First-principles data

[LAK] TiAlI6 (space group R3): magnetization M = 0.12 Bohr magnetons per atom
[DFT-PBEsol] GeSi4 (space group R3m), +3% strain along the [0001] axis, no transverse cell relaxation: average nearest-neighbor distance = 2.386 Å, distance from silicon to the closest atom in its first coordination shell = 2.379 Å, first-shell Si bond distance (max.) = 2.452 Å
[PET-MAD-S 1.6+D3(BJ) (machine-learned potential)] Sb2Te3 (space group R-3m), at 8 GPa (remark: without LO-TO splitting): ω_max(Γ) = 189 cm^-1; vs observed: Sb2Te3 (rhombohedral, R-3m) at ambient pressure: highest zone-centre phonon = 165 cm⁻¹ (Raman spectroscopy)
[rVV10] α-BeCl2, (100) biaxial strain, ε = -1%: electron effective mass m* = 0.63 m_0
[GFN1-xTB (tight binding)] HfSi5N8 (space group I-4), uniaxially strained by +1.6% along [001]: volume = 11.1 Å3/atom
[DFT-PBE] Al2InGaO6 (space group R3), (0001) biaxial strain, ε = +1% (remark: doubtful): harmonic average of the effective mass of holes over crystal directions = 1.727 m_0
[DFT-PBEsol] ZrVSi2 (space group Pmmm): electronic density of states near the Fermi level (within about 0.2 eV) = 0.741 states/eV per atom
[DFT-r2SCAN] Ge3Si (space group P3m1), (0001) biaxial strain, ε = -0.75%: strain energy = 1.851 meV per atom, mean biaxial stress (tension positive) = -1.524 GPa
[DFT-PBE] IrNi7Ge2Si6 (space group Pm), (001) biaxial strain, ε = +1%: electronic density of states near the Fermi level (within about 0.4 eV) = 0.300 states/eV per atom, strain energy = 2.149 meV per atom, mean biaxial stress (tension positive) = 2.653 GPa
[DFT-PBEsol] Zn3S2Se (space group P3m1), (0001) biaxial strain, ε = +2.4%: static k value = 10.0
[rev-vdW-DF2] NaAsF6 (space group Fm-3m): volume = 16.8 Å3/atom
[SevenNet-l3i5 (machine-learned potential)] InAlO3 (space group R3c): volume = 10.6 Å3/atom